First-principles data

Task: estimate the HSE result for Au2Pt (Immm) (on the lattice of Rh2Pt) (remark: without LO-TO splitting).
Answer: ω_max(Γ) 207 cm-1

Task: estimate the GGA-PBEsol result for NaAgPtF6 (No. 149).
Answer: ΔE_f -1.6 eV/atom

Task: estimate the GGA-PBEsol result for BaRuIrGe2 (No. 119).
Answer: basal-plane ρλ 30.11 10⁻¹⁶ Ω m², ρ_0λ along c 12.43 10⁻¹⁶ Ω m², ν (Hill average) 0.217, polycrystalline longitudinal elastic wave velocity v_l 4.053 km/s, transverse acoustic velocity v_T in polycrystalline form 2.437 km/s and Debye characteristic temperature from elastic data 294.9 K

Q: What does DFT-LDA give for RbBiSTe (No. 160) (remark: doubtful)?
A: The harmonic average of the effective mass of holes over crystal directions is 0.804 m₀.

Q: What does GGA-PBEsol give for Cs2KRbCa4Sb4 (I4mm) (-0.5% uniaxial strain along [100])?
A: The volume per atom is 40 Å^3/atom.

Q: What does rev-vdW-DF2 give for Zr2Sn2PtS10 (No. 164) (remark: doubtful: it includes the strain energy of another functional's geometry)?
A: The ΔE_f is -1.0 eV/atom.

Q: What does HSE give for NaAgF6 (No. 148) (+2% uniaxial strain along [1-100], other dimensions held)?
A: The computed smallest valence-to-conduction band gap at the same k-point is 3.634 eV.

Q: What does r2SCAN+D3(BJ) give for Hf3SSe5 (No. 146)?
A: The ΔE_f is -1.6 eV/atom.

Task: estimate the r²SCAN result for CsRbKBi (No. 216).
Answer: density ρ 4.340 g/cm³, average nearest-neighbor distance ⟨d_NN⟩ 3.870 angstrom, a-axis lattice constant 8.938 angstrom and avg. NN distance at the Bi site (8 neighbors) 3.870 angstrom

Task: estimate the AM05 result for pyrite-type GeN2 (Pa-3) (+1.5% biaxial strain in the (001) plane).
Answer: volume per atom 9 Å^3/atom

In the lab, unstrained PbTe (Fm-3m) shows a volume of 33.36 Å³/atom (120 K, diffraction).
Task: estimate the WC result for rock-salt PbTe (No. 225) (+1.5% uniaxial strain along [110]).
Answer: volume per atom 34 Å^3/atom

Q: What does r²SCAN give for orthorhombic LaGaO3 (No. 62) (+1.2% shear strain between [100] and [010])?
A: The min. optical phonon freq. at Γ (imag. as negative) is 60.58 cm-1, the average ε_∞ is 4.633 and the mean long-wavelength refractive index is 2.152.

Task: estimate the r2SCAN+SOC result for InGaB2As4 (No. 38) (remark: doubtful: the gap is so narrow that the bands may be inverted).
Answer: CBM effective mass 0.23 m₀

Task: estimate the GGA-PBEsol result for hcp Ni (P63/mmc) (remark: doubtful).
Answer: avg. Fermi velocity v_F 1.997 10⁵ m/s

Task: estimate the SevenNet-0 (machine-learned potential) result for Zn3CoN (No. 123) (+2% uniaxial strain along [001]).
Answer: min. optical phonon freq. at Γ (imag. as negative) -43.56 cm-1

Task: estimate the vdW-DF3-opt2 result for NaGeSb (No. 186) (+1% biaxial strain in the (0001) plane).
Answer: volume per atom 28 Å^3/atom

Q: What does HSE give for In3Ga3AlAs7 (R3m) (on the lattice of In3Ga3AlSb7)?
A: The computed electronic band gap is 0.0 eV.

Q: What does GGA-PBEsol give for CsBeP (P4/nmm) (remark: doubtful)?
A: The static k value is 15.

Task: estimate the r²SCAN result for CGe2Pb3Si2 (No. 8).
Answer: density ρ 7.026 g/cm³, average nearest-neighbor distance ⟨d_NN⟩ 2.263 angstrom, a-axis lattice constant 8.216 angstrom, lattice parameter b 8.322 angstrom, unit cell dimension c 7.037 angstrom and conventional unit cell angle β 124.9 °

Task: estimate the GGA-PBEsol result for K2OsO2Br3Cl (No. 42).
Answer: volume per atom 26 Å^3/atom

Q: What does SevenNet-0 (machine-learned potential) give for WFe5 (No. 189) (on the lattice of WNi5)?
A: The min. optical phonon freq. at Γ (imag. as negative) is 113.3 cm-1.

Task: estimate the HSE12s+SOC result for Sr3InO (No. 221) (on the lattice of Ba3InO).
Answer: computed electronic band gap 0.0 eV

Experimentally, unstrained Ba3In2O6 (I4/mmm) has a volume of 17.33 Å³/atom (diffraction).
Task: estimate the r²SCAN result for Ba3In2O6 (I4/mmm) (+1% uniaxial strain along [110]).
Answer: volume per atom 17 Å^3/atom

Q: What does rVV10 give for Sb2SSeTe (No. 11)?
A: The volume per atom is 30 Å^3/atom.

Q: What does optB88-vdW give for La2SeF2Cl2 (No. 166)?
A: The CBM effective mass is 1.09 m₀.

Q: What does PBEsol+SOC give for ZrCu2Sn (No. 225)?
A: The bulk modulus is 131 GPa.

Q: What does r²SCAN give for Fr4Au4Se3S (No. 44) (at 4.5 GPa) (remark: without LO-TO splitting)?
A: The ω_max(Γ) is 343 cm-1.

Task: estimate the GGA-PBEsol result for Sn5Si7 (No. 156).
Answer: volume per atom 26 Å^3/atom

As measured, unstrained TiSi (Pnma) has a band gap of 0 eV (metallic, no gap).
Q: What does HSE give for B27 TiSi (+3.38% shear strain between [100] and [010])?
A: The computed electronic band gap is 0.0 eV.

Q: What does HSE give for Ca2HgO3 (No. 166) (on the lattice of Cd2HgO3)?
A: The computed smallest valence-to-conduction band gap at the same k-point is 3.932 eV.

Task: estimate the HSE result for ScGe2TaO8 (No. 82).
Answer: computed electronic band gap 5.2 eV

Task: estimate the r²SCAN result for NiSnO3 (R-3).
Answer: largest single-site spin moment (m_max) 1.692 μB